Compound; Symmetry; Case; Theory; Remark; Result; experiment
bcc Fe; #229; -; r2SCAN; -; "c12 162.1 GPa; c44 101.1 GPa; largest on-site spin moment 2.716 μB; Poisson's ratio from the Hill-averaged bulk and shear moduli 0.340; longitudinal sound velocity v_l (polycrystalline) 5.896 km s⁻¹; transverse acoustic velocity v_T in polycrystalline form 2.903 km s⁻¹"; C12 141 GPa (α, bcc, single crystal, 298 K), C44 116 GPa (α, 298 K), ordered moment 2.2 μB (bcc, for Fe, 0 K, neutron diffraction), Poisson's ratio 0.28 (welded), longitudinal speed of sound 5.96 km/s (bulk (plate) velocity), transverse speed of sound 3.24 km/s (α, 298 K)
Fe2MnPdNi4; P4/mmm; -; HSE06; -; "near-Fermi-level density of states (DOS, window half-width ≈ 0.2 eV) 0.387 states/eV per atom; spin polarization near the Fermi level -44.45 %; largest on-site spin moment 3.751 μB"; -
LaNiSn; P63/mmc; -; HSE06; doubtful: it includes the strain energy of another functional's geometry; formation energy from the elements -0.64 eV atom⁻¹; -
C12H10Cl2ZnN2O4; #2; -; HSE06+D3(BJ); doubtful; directionally averaged hole effective mass (harmonic mean) 1.431 m₀; -
cobalt silicide Co4Si; #87; magnetic configuration: parallel; LDA; -; largest on-site spin moment 1.071 μB; -
W-Ta-Ti-Al compound W3Ta2TiAl2; #6; -; PBEsol+DMFT; -; "max. long-lived d moment (PM state) 0.174 μB; largest instantaneous d-shell magnetic moment 1.607 μB; quasiparticle mass enhancement 1.031"; -
In3Al3Sb2As4; #156; -; HSE06; -; theoretical band-gap energy 0.83 eV; -
Na2CdZnF6; Fm-3m; -; PBEsol; -; "calculated density 3.869 g/cm³; nearest-neighbor distance averaged over all atoms 2.205 Å; lattice parameter a 8.339 Å; mean Na-site bond distance (CN = 12) 2.949 Å"; -
potassium nickel palladium selenide K4NiPdSe4; #12; -; LDA; -; theoretical min. direct gap 0.578 eV; -
FeB-type ZrGe; -; at 8 GPa; PBEsol; -; near-Fermi-level density of states (DOS, window half-width ≈ 0.2 eV) 0.223 states/eV per atom; -
CoAu3; Pm-3m; on the lattice of CoPt3; PBEsol; doubtful; magnetization M 0.37 μB per atom; -
yttrium tantalum oxide YTaO4; #4; -; SevenNet-l3i5 (machine-learned potential); -; V/N 12.3 Å3/atom; YTaO4 (P2/c): volume 12.22 Å³/atom (diffraction)